Calculated properties

Ba2Zn3F10 (space group No. 12) / the Bethe-Salpeter equation (on r2SCAN's bands) / S_1 exciton binding energy (BSE): 1.451 eV / exciton singlet–triplet splitting: 202.1 meV / energy spacing from the lowest singlet exciton (S_1) to the first nondark one: 91 meV / first bright exciton energy above S_1: 1229 meV
Fe3Co4Si (space group No. 139) / r2SCAN+DMFT at 600 K with a fixed double counting / DMFT luminous transmittance of a 10 nm thick metallic film: 21 % / band gap in the paramagnetic state (DMFT optics): 0.0 eV / DMFT optical conductivity integrated up to 0.5 eV, normalized to the band-structure value: 48 % / DMFT absorption coefficient at 5000 nm: 25.5 per μm / reflectivity at 5000 nm (DMFT): 82 % / DMFT solar absorptance of a flat surface: 35.1 %
Zr2AlN (space group P63/mmc) / DFT-r2SCAN / ρ: 5.65 g/cm^3 / E_compound − E_competing phases: 57 meV/atom / atomization energy per atom: 6.14 eV atom⁻¹ / DOS at E_F: 0.37 per eV per atom
Ag2CdGeO4 (space group I-4), (100) surface / DFT-r2SCAN (remark: perhaps lowered by a distortion) / specific surface energy: 0.58 J m-2
ordered Sn0.25Ge0.75O2 (space group No. 71) / r2SCANh (remark: without LO-TO splitting) / ω_max(Γ): 875 1/cm
Zr2Se3 (space group No. 148) / DFT-r2SCAN / calculated energy gap: 0.00 eV
trirutile CoSb2O6 / r2SCAN+U, with HSE06's ε∞ / highest Γ-point phonon frequency including LO–TO splitting: 793 1/cm / static birefringence: 0.331
MnCo4Ga5 (space group P4/mmm) / r2SCAN+DMFT at 600 K with a fixed double counting, paramagnetic, with an assumed rate for phonons (remark: sensitive to the assumed scattering) / DFT+DMFT thermopower S(600 K): -31.2 μV K⁻¹
Sc2GaC MAX phase / DFT-r2SCAN / ρ: 4.13 g/cm^3 / E_compound − E_competing phases: 70 meV/atom / atomization energy per atom: 5.25 eV atom⁻¹ / DOS at E_F: 0.56 per eV per atom
CaMg2N2 (space group P-3m1) / G0W0 from r2SCAN / calculated difference between the direct and fundamental G0W0 band gaps without excitonic effects: 0.00 eV
CuMg14ZnO16 (space group No. 65) / r2SCAN+U (remark: the magnetic order is undecided) / maximum on-site magnetic moment: 0.70 Bohr magnetons / magnetization: 0.04 T / magnetic energy difference ΔE = E_other − E_FM (lowest-energy other order): -0.7 meV per magnetic atom
Ba5Bi2O2 (space group No. 123), (112) slab / DFT-r2SCAN / ionisation energy: 3.00 eV
Fe2Sc2Te5 (space group Cmc21) / DFT-r2SCAN / magnetization M: 0.00 Bohr magnetons per atom
Ir3Ge5 (space group No. 14) / DFT-r2SCAN / E_form: -0.29 eV atom⁻¹
BiNiIO6 (space group No. 163) / DFT-r2SCAN / volume per atom: 12.9 Å³/atom
γ-CaSO4 (space group No. 180) / r2SCAN+rVV10 / volume per atom: 14.6 Å³/atom; vs expt.: volume = 14.72 Å³/atom (diffraction)